## GeSi$_{2}$N$_{4}$ (P2$_{1}$/m)
GFN1-xTB (tight binding) results
average volume per atom: 11.8 Å3/atom

## Nb$_{3}$MoCo$_{12}$ (P4/mmm)
rSCAN results
computed band gap: 0.00 eV

## Al$_{2}$NP (P3m1), ε$_{biax}$ = +2% in the (0001) plane
HSE06 results
computed band gap: 0.40 eV

## rock-salt LuBi (Fm-3m), +0.8% uniaxial strain along [111]
PBEsol results
computed band gap: 0.00 eV
experiment: unstrained LuBi (Fm-3m): band gap 0 eV (metallic, no gap)

## CrNbCSi (R3m), ε$_{biax}$ = +1% in the (0001) plane
PBEsol results
net magnetic moment μ: 0.12 μB/atom

## HfTi$_{3}$Si$_{8}$ (C222), ε$_{biax}$ = +2% in the (001) plane
PBEsol results
density of electronic states g(E) within roughly 0.4 eV on either side of the Fermi level: 0.357 states/eV per atom

## Cd4Mg2S3Se3 (P3m1)
PET-OMat-S (machine-learned potential) results
lowest optical phonon frequency at Γ (imaginary shown as negative): 24.51 cm^-1

## Pd$_{2}$AgBi (Fm$\bar{3}$m)
PBE results
formation energy: -0.19 eV/atom

## HfSnSi$_{2}$O$_{8}$ (Pm), +3% equibiaxial strain in (001), other strain components zero
AM05 results
average electron effective mass: 0.35 m0

## AgBiCl$_{4}$ (C2/m)
PBE+D3(BJ) results
mean bond length between the Ag site and its 6 nearest neighbours: 2.794 angstrom

## GaAlN$_{2}$ (P3m1), +3% equibiaxial strain in (0001), other strain components zero
vdW-DF2 results
reciprocal of the direction-averaged inverse hole effective mass: 0.595 m0

## WSTe (R3m), 1 GPa
TASK results
reciprocal of the direction-averaged inverse hole effective mass: 0.657 m0

## cubic strontium nickel tungstate (Fm$\bar{3}$m)
PBEsol results
average volume per atom: 12.1 Å3/atom
experiment: Sr2NiWO6 (I4/m): volume 12.22 Å³/atom (diffraction)

## PtPdSi (Pm)
MACE-MPA-0 (machine-learned potential) results
average volume per atom: 14.6 Å3/atom

## W$_{2}$IrPt (Pmm2), -2.25% equibiaxial strain in (100), other strain components zero
r2SCAN results
average distance from each atom to its closest neighbor: 2.695 angstrom
minimum distance from Pt to its nearest neighbors: 2.696 angstrom
maximum distance from Pt to its first-shell neighbors: 2.770 angstrom

## tin dioxide (Fd$\bar{3}$m)
PBEsol results
remark: doubtful: it includes the strain energy of another functional's geometry
formation energy: -1.00 eV/atom
experiment: SnO2 (rutile, P42/mnm): formation enthalpy -138.8 kcal/mol

## scandium aluminate (R3m)
vdW-DF2 results
incompressibility: 173 GPa
experiment: ScAlO3 (Pnma): bulk modulus 218 GPa (isothermal equation of state from diffraction to 5.2 GPa)

## Sr2ZrTiO6 (P4mm)
PBE results
computed direct band gap: 2.323 eV

## Hf3ZrN4 (Cmmm), +0.75% biaxial strain in the (001) plane
PBEsol results
maximum distance from N to its first-shell neighbors: 2.303 angstrom
lattice strain Δd/d$_{0}$ of the (001) planes: -0.526 %

## α-NaAlO2 (R-3m), -1% uniaxial strain along [1-100]
revPBE results
average electron effective mass: 0.39 m0

## orthorhombic molybdenum digermanide, under uniaxial strain of +1.2% in the [100] direction
PET-OMAD-S (machine-learned potential) results
average volume per atom: 15.5 Å3/atom
experiment: unstrained MoGe2 (Pnma): volume 15.65 Å³/atom (diffraction)

## VPt$_{2}$Se$_{4}$Te$_{2}$ (P$\bar{3}$m1), ε$_{biax}$ = -2% in the (0001) plane
PBE+D3(BJ) results
net magnetic moment μ: 0.16 μB/atom

## CSi2O6 (C2)
SevenNet-l3i5 (machine-learned potential) results
Hill shear modulus: 60.57 GPa
aggregate Young's modulus Y (VRH): 142.1 GPa

## ReSSe (P63mc)
optB88-vdW results
formation energy: -0.28 eV/atom